Computed values

cubic CsK$_{2}$As in Fm$\bar{3}$m was studied in DFT (PBEsol), where its volume per atom equals 34 Å³/atom.
tetragonal AuPd$_{2}$Zn in I4/mmm was studied in DFT (PBEsol), where its volume per atom equals 15 Å³/atom.
Within rev-vdW-DF2, trigonal GaAlSeS in P3m1 (-3% (0001) biaxial strain) is found to have a volume per atom of 22 Å³/atom.
Pt3Rh in Pm-3m was studied in DFT (r2SCAN), where its volume per atom equals 15 Å³/atom.
As measured, unstrained KNbO3 (P4mm) has a volume of 12.98 Å³/atom (diffraction). Within LAK, rhombohedral KNbO$_{3}$ (-2% (0001) biaxial strain) is found to have a volume per atom of 13 Å³/atom.
La2AlSi in Pmc21 was studied in r2SCAN+SOC, where its volume per atom equals 28 Å³/atom.
tetragonal Na$_{2}$ZnO$_{2}$ in I4/mmm was studied in DFT (PBEsol), where its volume per atom equals 14 Å³/atom.
WVC2 in R-3m was studied in vdW-DF3-opt1, where its volume per atom equals 10 Å³/atom.
Y2InP in C2/m was studied in hybrid DFT (HSE06), where its volume per atom equals 26 Å³/atom.
Within hybrid DFT (HSE06), Ti8PbGe3 in Imm2 is found to have a volume per atom of 16 Å³/atom.
Within PET-OMat-S (machine-learned potential), monoclinic GaAl$_{2}$NAs$_{2}$ in Cm is found to have a volume per atom of 19 Å³/atom.
orthorhombic Sc$_{2}$Ni$_{5}$RhB$_{4}$ in Cmmm was studied in r2SCAN-L, where its volume per atom equals 11 Å³/atom.
In experiments on unstrained TiGe2 (Fddd), the volume is 15.97 Å³/atom (diffraction). C54 TiGe$_{2}$ (-0.5% (001) biaxial strain) was studied in DFT (LDA), where its volume per atom equals 15 Å³/atom.
orthorhombic KRbZnSnTe$_{4}$ in I222 was studied in DFT (PBEsol), where its volume per atom equals 33 Å³/atom.
SnH4 in C2/c (at 3 GPa) was studied in r2SCAN+D3(BJ), where its volume per atom equals 11 Å³/atom.
Within TM, Cs3La3Te2S4 in P1 is found to have a volume per atom of 36 Å³/atom.